| Compound | Symmetry | System | Theory | Calculated lowest direct bandgap [eV] | observed |
|---|---|---|---|---|---|
| Cd4S3Se | R3m | +2% biaxial strain in the (0001) plane | PBE+D3(BJ) | 0.649 | - |
| cubic TiPbO₃ | Pm-3m, cubic | - | HSEsol | 2.676 | - |
| Pb2TiSnO6 | P4mm | - | revTPSS | 2.151 | - |
| zinc-blende SiC | - | +0.75% biaxial strain in the (110) plane | DFT-PBE | 4.432 | unstrained SiC (3C, F-43m): smallest direct gap 5.8 eV (X5v-X1c critical point transition, assigned with band calculation, reflectivity) |
| Zn₃Cd₃S₅Se | Cm, monoclinic | - | PBE0@PBE | 3.073 | - |
| Ca₂PH | P3m1, trigonal | - | DFT (LDA) | 1.584 | - |
| Zn2STe | P-4m2 | -2.25% biaxial strain in the (110) plane | PBE0@PBE | 2.459 | - |
| anti-Ruddlesden-Popper Ca4Sb2O | I4/mmm | -3% biaxial strain in the (001) plane, other dimensions held | PBE0@PBE | 2.551 | - |
| Mg4CdZnO6 | P2/m | at 4 GPa | HSE06@PBE | 4.376 | - |
| LiGeNbO5 | Pnma | -1% uniaxial strain along [100] | DFT-PBE | 3.684 | - |
| Ga₃In₅Te₈ | C2, monoclinic | +2.25% shear strain between [100] and [010] | DFT-HSE06 | 0.901 | - |
| chalcopyrite MgSiP₂ | I-42d, tetragonal | +3% biaxial strain in the (001) plane | GW (G0W0@PBE) | 1.780 | unstrained MgSiP2 (chalcopyrite, I-42d): band gap 2.03 eV (298 K, pseudodirect, E perpendicular to c, photoconductivity) |
| GeSiO₄ | Cc, monoclinic | -1% biaxial strain in the (100) plane | HSE06@PBE | 6.674 | - |
| Al₃Ga₄ScN₈ | Pm, monoclinic | -3% uniaxial strain along [100] | PBE0 | 4.586 | - |
| PbMgN₂ | R-3m, rhombohedral | - | GW (G0W0@PBE) | 0.857 | - |
| cubic perovskite YAlO3 | Pm-3m | at 7.5 GPa | PBE0@PBE | 6.124 | - |
| TiBaO₃ | Amm2, orthorhombic | -0.8% biaxial strain in the (001) plane | PBE0 | 4.640 | unstrained TiBaO3 (P4mm): smallest direct gap 3.05 eV (298 K, optical absorption) |
| PbCsI₃ | Pm-3m, cubic | on the lattice of RbPbI3 | DFT (LDA) | 0.915 | - |
| WSeS | P-6m2, hexagonal | +1.2% biaxial strain in the (0001) plane | HSE06@PBE | 1.825 | WSeS (alloy, P63/mmc): optical gap 1.77 eV (1 layer, micro-photoluminescence peak) |
| Na2Li3F5 | I4/mmm | - | DFT-r2SCAN | 7.913 | - |
| NbAlAs₂Br₂ | - | freestanding sheet, +1.6% biaxial strain in its plane | HSE06@PBE | 1.553 | - |
| GaScMgO₄ | R3m, rhombohedral | +0.8% biaxial strain in the (0001) plane | DFT-PBEsol | 3.254 | - |
| Sn₃SiO₈ | Cmmm, orthorhombic | +1% uniaxial strain along [001] | HSE06@PBE | 2.660 | - |
| K₂SeBr₆ | Fm-3m, cubic | +1% biaxial strain in the (001) plane | GLLB-SC | 3.169 | - |